r2SCAN predicts that monoclinic O8 P2 Ti1 Zn1 (C2/m, no. 12) has a volume of 11 Å³ per atom.
r2SCAN+rVV10 predicts that MnP-type MoAs has a volume of 16 Å³ per atom.
r2SCAN gives tetragonal H2 Hf1 N2 Ti1 (P4mm, no. 99) a volume of 10 Å³ per atom.
r2SCAN predicts that Ni3Cu5 (P4mm) (+1% uniaxial strain along [110]) has a volume of 11 Å³ per atom.
PET-OMAD-S (machine-learned potential) gives Zr3Rh2Ga4 (P-6) (at 4 GPa) a volume of 16 Å³ per atom.
optPBE-vdW predicts that tetragonal Ag1 Pt8 (I4/mmm, no. 139) has a volume of 16 Å³ per atom.
r2SCAN gives orthorhombic Al1 Cu2 Rh1 (Pmm2, no. 25) ((001)-plane biaxial strain: -1%) a volume of 13 Å³ per atom.
PET-OMat-S (machine-learned potential) gives monoclinic ordered MnSe0.5Te0.5 (Cm, no. 8) a volume of 29 Å³ per atom.
PBEsol predicts that trigonal C2 Si1 Zr1 (P3m1, no. 156) has a volume of 13 Å³ per atom.
PBEsol gives Cd3Hg2Zn3S8 (P3m1) (-1.5% uniaxial strain along [0001]) a volume of 23 Å³ per atom.
GFN1-xTB (tight binding) gives Pt8SeS7 (P1) (-0.8% uniaxial strain along [010]) a volume of 18 Å³ per atom.
r2SCAN gives Pb4CdS5 (R-3m) a volume of 25 Å³ per atom.
r2SCAN predicts that orthorhombic Co6 Ir1 Ni5 (Cmmm, no. 65) (+4.5% uniaxial deformation along [001]) has a volume of 11 Å³ per atom.
PBEsol predicts that tetragonal Au2 Ga1 Sc3 (P4/mmm, no. 123) has a volume of 19 Å³ per atom.
PBEsol predicts that tetragonal Ba1 Ni1 Pb3 (I4mm, no. 107) has a volume of 27 Å³ per atom.
PBEsol predicts that Ti6IrBi (Pm-3) has a volume of 16 Å³ per atom.
PBEsol gives monoclinic ordered Co3Al2.5Ga1.5 (Pm, no. 6) a volume of 13 Å³ per atom.
PBEsol gives tetragonal ordered ScAs0.5Sb0.5 (P4/mmm, no. 123) (P2/m-ordered, unlike-pair fraction 67%) a volume of 22 Å³ per atom.
HSE06 predicts that rhombohedral Pt (R-3m, no. 166) ((0001)-plane biaxial strain: +2%) has a volume of 15 Å³ per atom. As measured, unstrained Pt (Fm-3m) has a volume of 15.09 Å³/atom (diffraction).
PBEsol gives tetragonal Co2 Cu1 In1 (P4/mmm, no. 123) (remark: doubtful: it relaxed to a cell whose proportions differ from the given one's by over 8%) a volume of 13 Å³ per atom.
rVV10 predicts that tetragonal Ge2 La1 Ni2 (I4/mmm, no. 139) has a volume of 18 Å³ per atom.
r2SCAN gives trigonal C5 Nb6 P1 (P-31m, no. 162) a volume of 12 Å³ per atom.
LDA predicts that tetragonal O4 Si1 Sr2 (I4/mmm, no. 139) has a volume of 12 Å³ per atom.
r2SCAN predicts that tetragonal Co1 Mn1 Zn2 (I4/mmm, no. 139) (at a pressure of 3 GPa) has a volume of 12 Å³ per atom.
PBEsol predicts that Zr5WZn2 (I4/mmm) (-1% biaxial strain in the (110) plane) has a volume of 19 Å³ per atom.
PET-OMat-S (machine-learned potential) gives hexagonal As1 Ba1 K1 (P-62m, no. 189) a volume of 36 Å³ per atom.
Buckingham (force field) predicts that anatase TiO2 (I4_1/amd, no. 141) ((001)-plane biaxial strain: -1%) has a volume of 11 Å³ per atom. Experiment gives unstrained TiO2 (I41/amd) a volume of 11.17 Å³/atom (diffraction).
r2SCAN gives wurtzite CdTe ((10-10)-plane biaxial strain: +1.6%) a volume of 36 Å³ per atom. Experiment gives unstrained CdTe (F-43m) a volume of 34.01 Å³/atom (diffraction).
r2SCAN predicts that tetragonal Al1 Pt1 Ru1 Ti1 (I-4m2, no. 119) has a volume of 14 Å³ per atom.
PET-OMat-S (machine-learned potential) predicts that trigonal Cu2 Nb1 Ni2 Ti1 (P-3m1, no. 164) has a volume of 13 Å³ per atom.
r2SCAN gives rhombohedral Cd4 Pb1 Te5 (R-3m, no. 166) (at a pressure of 4.5 GPa) a volume of 27 Å³ per atom.
MACE-MPA-0 (machine-learned potential) predicts that hexagonal Al1 C3 Hf4 (P6_3/mmc, no. 194) ((11-20)-plane biaxial strain: +1%) has a volume of 15 Å³ per atom.